First-principles data

| Crystal | Space group | System | Theory | Remark | ΔEf [eV per atom] | experiment |
|---|---|---|---|---|---|---|
| Li2ZnSn | F-43m, no. 216 | - | PBEsol | - | -0.34 | - |
| AgHg2InSe2S2 | P1, no. 1 | - | PET-OMAD-S (machine-learned potential) | - | -0.29 | - |
| VNbMoRu3 | P4mm | - | r2SCAN | - | -0.15 | - |
| Ti2S | P63/mmc, no. 194 | - | LDA | - | -1.24 | - |
| V12PbAs3 | Fm-3, no. 202 | - | PBEsol | - | -0.33 | - |
| Zr2P2Te | Immm, no. 71 | - | r2SCAN | - | -1.07 | - |
| Pd4Te3SeBr8 | Cm, no. 8 | - | HSE06+D3(BJ) | doubtful: it includes the strain energy of another functional's geometry | -0.53 | - |
| TiCuSi | P63/mmc, no. 194 | - | OFR2 | - | -0.49 | - |
| MnGa2Al6 | P-62m, no. 189 | - | r2SCAN | - | -0.02 | - |
| Mg3CdZn2Se6 | Cm, no. 8 | - | r2SCAN | - | -1.13 | - |
| MnFeCo20Pd2 | Amm2 | - | SevenNet-0 (machine-learned potential) | - | 0.03 | - |
| LiMgSeH | R-3m, no. 166 | - | PBEsol+D3(BJ) | - | -0.77 | - |
| ordered AgIn0.5Ga0.5Se0.5Te1.5 | P1, no. 1 | ordered, space group P1, 50% unlike pairs | r2SCAN | - | -0.36 | - |
| A15 V3Pd | - | - | r2SCAN | - | -0.15 | - |
| MoCu3 | Pmmn, no. 59 | - | r2SCAN | - | 0.37 | - |
| SrCa2Pt9 | R-3m, no. 166 | - | r2SCAN | doubtful: it includes the strain energy of another functional's geometry | -0.82 | - |
| ordered Ba0.25Sr0.5Ca0.25MgCoGe2 | I4/mmm, no. 139 | - | PBEsol | - | -0.24 | - |
| ordered AuGaSe1.75Te0.25 | P3m1, no. 156 | - | HSE06+D3(BJ) | doubtful: it includes the strain energy of another functional's geometry | 0.00 | - |
| MgAgZn2Se4 | Ama2, no. 40 | - | rev-vdW-DF2 | doubtful: it includes the strain energy of another functional's geometry | -0.59 | - |
| ordered Ba0.5Sr0.5Al2Se2Te2 | C222, no. 21 | - | r2SCAN | - | -1.25 | - |
| ordered Hg0.4Cd0.6Se0.6Te0.4 | Cm, no. 8 | - | r2SCAN | - | -0.48 | - |
| ordered Zr0.5Ti0.5O2 | Pmmm, no. 47 | - | r2SCAN+rVV10 | doubtful: it includes the strain energy of another functional's geometry | -3.54 | ZrTiO4 (orthorhombic alpha-PbO2 type, disordered, Pbcn): formation enthalpy -2015 kJ/mol (powder, 298 K, oxide-melt solution calorimetry with tabulated oxide enthalpies) |
| Ti2MoNi | Fm-3m, no. 225 | - | AM05 | doubtful: it includes the strain energy of another functional's geometry | -0.28 | - |
| CoPtSi2 | P21, no. 4 | - | r2SCAN | - | -0.35 | - |